DFT results

According to GGA-PBEsol, LuRe6Sn6 in P6/mmm has a cell length a of 5.463 Å, a c-axis lattice parameter of 9.275 Å, a ρ_calc of 13.88 g cm⁻³ and a mean NN distance of 2.809 Å.
According to GGA-PBEsol, AlCo2Ir in No. 71 has a cell length a of 2.832 Å, a unit-cell edge length b of 4.096 Å, a c-axis lattice parameter of 8.331 Å, a ρ_calc of 11.58 g cm⁻³, a mean NN distance of 2.468 Å and a shortest Al–X distance (X in the first shell) of 2.461 Å.
According to GGA-PBE, Ge3Si3N8 in P-6 (-1% uniaxial strain along [0001]) has a cell length a of 7.931 Å, a c-axis lattice parameter of 2.996 Å, a ρ_calc of 4.215 g cm⁻³, a mean NN distance of 1.778 Å, a shortest Ge–X distance (X in the first shell) of 1.838 Å and a first-shell Ge bond distance (max.) of 1.877 Å.
According to rev-vdW-DF2, Ge4S2SeTe in No. 6 (+2% biaxial strain in the (001) plane) (remark: doubtful) has a cell length a of 4.568 Å.
Experiment gives BaTiO3 (Amm2) a = 3.981, b = 5.671, c = 5.69 Å (diffraction, on the paper's own axes). Experiment gives BaTiO3 (phase not stated) a density of 6.02 g/cm³ (with 0.45 wt% Fe2O3). At the GGA-PBEsol level, orthorhombic barium titanate shows a cell length a of 3.954 Å, a unit-cell edge length b of 5.655 Å, a c-axis lattice parameter of 5.673 Å, a ρ_calc of 6.106 g cm⁻³, a mean NN distance of 2.072 Å and a min. NN distance for Ti of 1.874 Å.
At the PBE+D3(BJ) level, VBiS4 in No. 10 shows a cell length a of 5.256 Å, a unit-cell edge length b of 3.508 Å, a c-axis lattice parameter of 6.586 Å, a ρ_calc of 5.318 g cm⁻³, a mean NN distance of 2.418 Å and a conventional unit cell angle β of 93.52 °.
At the r²SCAN level, Zn5Mg2O7 in No. 160 (at 8 GPa) shows a cell length a of 3.174 Å, a c-axis lattice parameter of 54.32 Å, a ρ_calc of 5.126 g cm⁻³, a mean NN distance of 1.940 Å, a shortest O–X distance (X in the first shell) of 1.930 Å and a first-shell O bond distance (max.) of 1.950 Å.
In the lab, unstrained VAl3 (D0_22, I4/mmm) shows a = 3.78, c = 8.33 Å. At the r²SCAN level, D022 vanadium trialuminide in No. 139 (+3.6% biaxial strain in the (001) plane) shows a cell length a of 3.877 Å, a c-axis lattice parameter of 8.121 Å, a ρ_calc of 3.589 g cm⁻³, a mean NN distance of 2.741 Å, a shortest Al–X distance (X in the first shell) of 2.741 Å and a first-shell Al bond distance (max.) of 2.807 Å.
Experimentally, AlBaBO3F2 (P-62c) has a = 4.888, c = 9.403 Å (single crystal, 296 K, single-crystal X-ray diffraction). According to GGA-PBEsol, AlBaBO3F2 in No. 190 has a cell length a of 4.879 Å, a c-axis lattice parameter of 9.336 Å, a ρ_calc of 4.506 g cm⁻³, a mean NN distance of 1.733 Å, a shortest O–X distance (X in the first shell) of 1.378 Å and a first-shell O bond distance (max.) of 1.378 Å.
At the GGA-PBEsol level, GeSi7 in Amm2 shows a cell length a of 3.862 Å, a unit-cell edge length b of 7.723 Å, a c-axis lattice parameter of 10.92 Å, a ρ_calc of 2.745 g cm⁻³ and a mean NN distance of 2.357 Å.
At the GGA-PBEsol level, GaIn3 in No. 65 (at 2 GPa) shows a cell length a of 4.492 Å, a unit-cell edge length b of 4.852 Å, a c-axis lattice parameter of 8.363 Å, a ρ_calc of 7.547 g cm⁻³, a mean NN distance of 3.011 Å and a shortest In–X distance (X in the first shell) of 2.950 Å.
According to GGA-PBEsol, Mo2NbTaZr4N8 in No. 42 (+2% biaxial strain in the (001) plane) has a cell length a of 6.166 Å, a unit-cell edge length b of 11.21 Å, a c-axis lattice parameter of 10.33 Å, a ρ_calc of 8.770 g cm⁻³, a mean NN distance of 2.211 Å and a shortest Nb–X distance (X in the first shell) of 2.203 Å.
According to GGA-PBEsol, Hf4AlN3 in P63/mmc (+1% biaxial strain in the (0001) plane) has a cell length a of 3.197 Å, a c-axis lattice parameter of 24.41 Å, a ρ_calc of 12.04 g cm⁻³, a mean NN distance of 2.320 Å, a shortest Hf–X distance (X in the first shell) of 2.222 Å and a first-shell Hf bond distance (max.) of 2.275 Å.
At the PBE+U level, WFeO3F2 in No. 63 shows a cell length a of 3.756 Å, a unit-cell edge length b of 10.33 Å and a c-axis lattice parameter of 9.918 Å.
According to GGA-PBE, Na5AgF6 in P2/m (+2.4% uniaxial strain along [100]) has a cell length a of 5.977 Å, a unit-cell edge length b of 3.324 Å, a c-axis lattice parameter of 8.236 Å, a ρ_calc of 3.418 g cm⁻³, a mean NN distance of 2.354 Å and a shortest Ag–X distance (X in the first shell) of 2.465 Å.
At the rev-vdW-DF2 level, Sn2Si4C5Ge in P3m1 shows a cell length a of 3.173 Å, a c-axis lattice parameter of 19.19 Å, a ρ_calc of 4.787 g cm⁻³ and a mean NN distance of 1.995 Å.
At the GGA-PBEsol level, SnCu4N4 in No. 215 shows a cell length a of 4.743 Å, a ρ_calc of 6.675 g cm⁻³ and a mean NN distance of 2.028 Å.
Experimentally, HgTe (F-43m) has a = 6.453 Å and a density of 8.08 g/cm³ (single crystal, 298 K). According to GGA-PBEsol, HgTe in F-43m has a cell length a of 6.517 Å, a ρ_calc of 7.874 g cm⁻³ and a mean NN distance of 2.822 Å.
At the r²SCAN level, SnSi5C4Ge2 in No. 8 (+2.25% biaxial strain in the (010) plane) shows a cell length a of 18.13 Å, a unit-cell edge length b of 3.367 Å, a c-axis lattice parameter of 6.118 Å, a ρ_calc of 4.229 g cm⁻³, a mean NN distance of 2.042 Å and a shortest Si–X distance (X in the first shell) of 1.879 Å.
Experimentally, unstrained K2NaAlF6 (Fm-3m) has a = 8.116 Å (diffraction). Experimentally, unstrained K2NaAlF6 (elpasolite, Fm-3m) has a density of 2.99 g/cm³ (given as specific gravity). At the GGA-PBE level, dipotassium sodium hexafluoroaluminate in No. 225 (+0.75% biaxial strain in the (111) plane) shows a cell length a of 8.286 Å, a ρ_calc of 2.828 g cm⁻³, a mean NN distance of 2.102 Å, a shortest F–X distance (X in the first shell) of 1.841 Å, a first-shell F bond distance (max.) of 1.841 Å and a relative change in the (111) interplanar spacing of -0.522 %.
At the GGA-PBEsol level, AlBiLa2O6 in No. 123 (at 3 GPa) shows a cell length a of 4.127 Å, a c-axis lattice parameter of 7.999 Å, a ρ_calc of 7.431 g cm⁻³, a mean NN distance of 2.101 Å and a ⟨d_NN⟩ (Bi site, 6-fold coordination) of 2.122 Å.
According to GGA-PBE, CoAu3AgCd3 in P4mm has a cell length a of 4.265 Å, a c-axis lattice parameter of 7.984 Å, a ρ_calc of 12.52 g cm⁻³, a mean NN distance of 2.877 Å, a shortest Co–X distance (X in the first shell) of 2.804 Å and a first-shell Co bond distance (max.) of 3.016 Å.
At the GGA-PBEsol level, Mo2WTaN2 in No. 11 (+1.5% uniaxial strain along [100]) shows a cell length a of 6.180 Å, a unit-cell edge length b of 3.027 Å, a c-axis lattice parameter of 7.718 Å, a ρ_calc of 13.45 g cm⁻³, a mean NN distance of 2.139 Å and a shortest W–X distance (X in the first shell) of 2.166 Å.
At the GGA-PBEsol level, Co2PAs2Cl in No. 4 shows a cell length a of 5.550 Å, a unit-cell edge length b of 5.554 Å, a c-axis lattice parameter of 5.592 Å, a ρ_calc of 6.438 g cm⁻³, a mean NN distance of 2.267 Å and a conventional unit cell angle β of 90.13 °.